InGaAlSb3 [P3m1] was studied in r²SCAN, where its K0 equals 50 GPa.
Within GGA-PBE, BiTe [#225] is found to have a volume of 34 Å³ per atom. Measurements on BiTe (Fm-3m) find a volume of 33.85 Å³/atom (diffraction).
Within GGA-PBE, Fe₆CoPt [#123] (-3.6% strain applied along the [110] axis) is found to have a magnetic moment of 2.3 Bohr magnetons per atom.
YIn2N3 [P-3m1] was studied in GGA-PBE, where its formation enthalpy equals -0.4 eV atom⁻¹.
Bi4NO4I [C2/m] was studied in HSE, where its computed energy gap equals 1.0 eV.
Within HSE06+D3(BJ)-ATM, ordered Cd₀.₂₅Zn₀.₇₅S₀.₅Se₀.₅ [#156] (P = 8 GPa) is found to have a computed energy gap of 2.0 eV.
Within GGA-PBE, Fe₂Co₃Au₃ [#47] (P = 8 GPa) is found to have a lattice parameter a of 3.749 Å, a lattice parameter b of 3.777 Å, a lattice parameter c of 7.524 Å, a density of 13.70 g/cc, a mean NN distance of 2.593 Å and a shortest bond length from Fe to its first coordination sphere of 2.558 Å.
Within LDA, Sr₃Co₂Se₅Cl₂ [#139] is found to have a DOS within ~0.4 eV of EF of 0.590 states/eV per atom.
hexagonal BN (-0.75% strain applied along the [11̄00] axis) was studied in rVV10 (remark: doubtful), where its hole effective mass mh* harmonically averaged over directions equals 1.159 m_0.
fluorite CdF₂ [#225] (-1% biaxial strain parallel to (111)) was studied in PW91, where its computed energy gap equals 2.9 eV. As measured, unstrained CdF2 (Fm-3m) has a band gap of 8.0 eV (approximate).
tetragonal SiS₂ was studied in GW (G0W0@PBE), where its computed energy gap equals 4.6 eV.
NbW [#141] was studied in PET-OMAD-S (machine-learned potential), where its ΔE vs. Cmmm order equals 0.141 meV atom⁻¹.